Computed values

DFT (PBEsol) run on TaNb5C2N4 (space group P1) finished: a = 2.994 angstrom, unit-cell parameter b = 5.454 angstrom, lattice constant c = 7.920 angstrom
DFT (PBE) run on TaNbO5 (space group Pm) finished: a = 3.868 angstrom, unit-cell parameter b = 3.881 angstrom, lattice constant c = 6.837 angstrom
DFT (PBE) run on M'-yttrium orthotantalate finished: a = 5.145 angstrom, unit-cell parameter b = 5.536 angstrom, lattice constant c = 5.333 angstrom [experimental value: a = 5.295, b = 5.46, c = 5.108 Å (M' monoclinic, 300 K, P2/a setting, powder XRD, on the paper's own axes)]
DFT (PBE) run on Na2Au2TeSe (space group Amm2) finished: a = 8.533 angstrom, unit-cell parameter b = 4.667 angstrom, lattice constant c = 7.929 angstrom, ρ_calc = 6.800 g/cc, avg. NN distance r_NN = 2.800 angstrom, shortest nearest-neighbor distance = 2.562 angstrom
DFT (PBE) run on body-centered cubic molybdenum, substitutional Ni atom, 1 in 32 finished: a = 3.154 angstrom, average nearest-neighbor distance at the 8-coordinate dopant site = 2.745 angstrom, lattice volume change on a per-atom basis = -0.798 %
DFT (PBE) run on AuAg3 (space group P63/mmc) finished: a = 5.858 angstrom, lattice constant c = 4.814 angstrom, ρ_calc = 12.09 g/cc, avg. NN distance r_NN = 2.929 angstrom, shortest nearest-neighbor distance = 2.928 angstrom
PBE+D3(BJ) run on MoW3Te8 (space group Pm), As at the Te position (site 1 of 8), 12.5% As finished: a = 6.288 angstrom, unit-cell parameter b = 3.456 angstrom, lattice constant c = 13.10 angstrom, average nearest-neighbor distance at the 3-coordinate dopant site = 2.656 angstrom, lattice volume change on a per-atom basis = -3.543 %
DFT (PBEsol) run on Ni2GeSi (space group Pmc21) finished: a = 3.388 angstrom, unit-cell parameter b = 5.640 angstrom, lattice constant c = 5.223 angstrom, ρ_calc = 7.258 g/cc, avg. NN distance r_NN = 2.292 angstrom, shortest nearest-neighbor distance = 2.268 angstrom
DFT (PBE) run on dialuminum trisulfide (space group Cc), Cl at the S position (site 3 of 3), 1 in 18 finished: a = 11.46 angstrom, unit-cell parameter b = 6.661 angstrom, lattice constant c = 7.041 angstrom, average nearest-neighbor distance at the 2-coordinate dopant site = 2.444 angstrom, lattice volume change on a per-atom basis = 1.711 %
DFT (PBEsol) run on TiAl2, (001) film, about 12 Å thick finished: a = 3.934 angstrom, unit-cell parameter b = 3.934 angstrom, avg. NN distance r_NN = 2.712 angstrom, thickness t measured between outermost atomic centres = 10.25 angstrom
DFT (PBE) run on boron nitride (space group F-43m) finished: a = 3.621 angstrom, ρ_calc = 3.471 g/cc, avg. NN distance r_NN = 1.568 angstrom, average distance between B and its 4 nearest neighbours = 1.568 angstrom [experimental value: a = 3.615 Å (cubic (fcc)), density 3.487 g/cm³ (c-BN, 298 K)]
DFT (PBE) run on Be4CuAl (space group Cm), under -4.5% of biaxial strain in the (110) plane finished: a = 7.356 angstrom, unit-cell parameter b = 4.142 angstrom, lattice constant c = 4.450 angstrom